First-principles data

Compound & Symmetry & System & Method & Remark & Net magnetic moment [μB/atom] & expt. \\
\hline
rhombohedral manganese orthotellurate (Mn3TeO6) & R-3 & - & mBJ & not the ground state & 1.50 & - \\
tetragonal SrFeCO2 & P4/mmm & biaxially strained by -2.4% in the (100) plane & PBEsol & - & 0.32 & - \\
tetragonal MnNiAl2 & P4/mmm & - & PBE & - & 0.28 & Ni0.5Mn0.5Al (alloy, Pm-3m): saturation moment per atom = 0.385 μB (4 K, vibrating sample magnetometry) \\
double perovskite Ba2CoWO6 & - & biaxially strained by -0.75% in the (001) plane & PBEsol & - & 0.30 & unstrained Ba2CoWO6 (Fm-3m): saturation moment per atom = 0.21 μB (in a saturating field, 1.6 K, pulsed-field magnetization) \\
tetragonal ordered Mn3Sn0.5Ge0.5 & P4/mmm & uniaxial strain ∥ [100]: +1.5% & LDA & not the ground state & 1.41 & - \\
trigonal MnCdPI & P3m1 & fixed MnNiPI cell & PBE & - & 0.76 & - \\
monoclinic K2Ti3VO9 & C2/m & - & PBE+U & - & 0.07 & - \\
hexagonal CoPd & P-6m2 & fixed CoFe cell & r²SCAN+rVV10 & - & 1.05 & unstrained CoPd (alloy, Fm-3m): saturation moment per atom = 1.165 μB (magnetic induction) \\
NiBr2 & - & sheet & rSCAN & - & 0.67 & - \\
CuCo2Ni & I4/mmm & - & PBE & - & 0.98 & - \\
rhombohedral Mn4O3S3 & R32 & biaxially strained by -1.5% in the (0001) plane & HSEsol & - & 0.00 & - \\
ZrCr3N4 & Cmmm & at 6 GPa & r²SCAN & - & 1.06 & - \\
VSnS4 & P2/m & +1.5% biaxial strain in the (100) plane & HSE06 & not the ground state & 0.00 & - \\
monoclinic LiV2O4 & P21/m & [001] axis strained by -4.5%, remaining dimensions unchanged & PBE+rVV10L & - & 0.43 & - \\
monoclinic ordered MnSi0.5Ge0.5 & P21 & - & PBE & - & 0.50 & MnSi0.5Ge0.5 (alloy, B20 cubic chiral, P213): saturation moment per atom = 0.5 μB (high-field magnetization) \\
orthorhombic GdRhB2 & Pnma & - & PBE+U & - & 1.75 & - \\
hexagonal Ta5FeBi3 & P63/mcm & - & PBE & - & 0.00 & - \\
BaFe2HfO6 & P4/mmm & - & r²SCAN & - & 0.78 & - \\
CsFeZrO4 & Imm2 & - & PBE+U & - & 0.00 & - \\
SbVSe4 & - & freestanding sheet & PBE+rVV10L & not the ground state & 0.16 & - \\
tetragonal TlFeNbO4 & P4322 & - & r²SCAN & - & 0.57 & - \\
Co2NiSn2S2 & C2/m & - & LDA & - & 0.00 & - \\
monoclinic ordered MnS0.5Se0.5 & C2/m & - & PBEsol & - & 0.00 & - \\
B20 manganese monosilicide & - & - & SCAN & - & 1.01 & saturation moment per atom = 0.2 μB (cubic B20, single crystal, SQUID magnetometry) \\
full-Heusler Co2FeAl & - & uniaxial strain ∥ [001]: +1% & PBE & - & 1.25 & unstrained Co2FeAl (L2_1 Heusler, partly disordered, Fm-3m): saturation moment per atom = 1.323 μB (SQUID magnetometry) \\
cubic Laves phase YCo2 & - & - & PBE & - & 0.62 & YCo2 (amorphous): saturation moment per atom = 1.07 μB (per Co atom, extrapolated to 0 K) \\
monoclinic PtNi3 & C2/m & [001] axis strained by +1%, remaining dimensions unchanged & PBE & - & 0.60 & unstrained Ni0.75Pt0.25 (alloy): saturation moment per atom = 0.44 μB \\
cubic TbAg2Ga & Fm-3m & [001] axis strained by -2.4%, remaining dimensions unchanged & PBEsol & - & 1.49 & - \\
Mn2SeTe & P-6m2 & -1.6% biaxial strain in the (0001) plane & rev-vdW-DF2 & - & 0.00 & - \\
hexagonal CoCu & P-6m2 & - & PBE & - & 0.83 & - \\
hexagonal Mn4HgPb & P-6m2 & - & LDA & not the ground state; doubtful & 2.19 & - \\
Mn3CuV2O9 & P3c1 & - & PBE+U & - & 0.93 & - \\